DFT results

At the rev-vdW-DF2 level, As$_{4}$Ba$_{2}$Fe$_{2}$OTi$_{2}$ [I4/mmm] (ε$_{biax}$ = +2.4% in the (001) plane) (remark: doubtful) shows a N(E) within ~0.4 eV of E$_{F}$ of 0.715 states/eV per atom.

According to PBEsol, hexagonal NiTe (remark: doubtful) has a N(E) within ~0.4 eV of E$_{F}$ of 0.625 states/eV per atom.

At the LDA level, W2SeTe3 [Pm] (-1.5% uniaxial strain along [010]) shows a N(E) within ~0.4 eV of E$_{F}$ of 0.278 states/eV per atom.

According to LDA (VWN), fct FePt (at 1.5 GPa) has a N(E) within ~0.4 eV of E$_{F}$ of 1.262 states/eV per atom and a largest on-site spin moment of 2.823 μB. Measurements on FePt (P4/mmm) find an ordered moment of 2.8 μB (for Fe, by neutron diffraction, on a bulk sample).

At the LDA level, Co$_{2}$LiO$_{2}$S$_{2}$ [Cm] (ε$_{biax}$ = +2.4% in the (001) plane) (remark: doubtful) shows a N(E) within ~0.4 eV of E$_{F}$ of 0.554 states/eV per atom.

At the LDA level, C$_{2}$HfNb [Fd$\bar{3}$m] shows a N(E) within ~0.4 eV of E$_{F}$ of 0.306 states/eV per atom.

At the PBE level, Cu7MnAs4 [P-42m] (at 1 GPa) shows a N(E) within ~0.4 eV of E$_{F}$ of 0.350 states/eV per atom, a spin polarization ratio near the Fermi energy of 28.11 % and a largest on-site spin moment of 2.712 μB.

At the PBEsol level, NbO$_{4}$Ti [Pmn2$_{1}$] (remark: doubtful) shows a N(E) within ~0.4 eV of E$_{F}$ of 0.420 states/eV per atom.

According to PBEsol, FeNi [Imma] has a N(E) within ~0.4 eV of E$_{F}$ of 0.966 states/eV per atom, a spin polarization ratio near the Fermi energy of -40.61 %, a largest on-site spin moment of 2.613 μB and an energy per atom referenced to the R$\bar{3}$m atomic arrangement of -26.45 meV per atom. Experiment gives Fe0.5Ni0.5 (alloy, Fm-3m) an ordered moment of 2.6 μB (for Fe, neutron diffraction and magnetometry).

At the PBE+rVV10L level, Mo$_{4}$N$_{6}$RuZr [P3m1] (-1% axial strain in the [1$\bar{1}$00] direction) shows a N(E) within ~0.4 eV of E$_{F}$ of 0.547 states/eV per atom.

According to PBE, TaMo3N2 [C2/m] has a N(E) within ~0.4 eV of E$_{F}$ of 0.531 states/eV per atom.

According to PBEsol, AsGa$_{2}$Rh$_{5}$ [Pbam] (ε$_{biax}$ = +1% in the (100) plane) has a N(E) within ~0.4 eV of E$_{F}$ of 0.541 states/eV per atom, a strain energy of 2.427 meV per atom and a ⟨σ$_{∥}$⟩ (tension positive) of 2.960 GPa.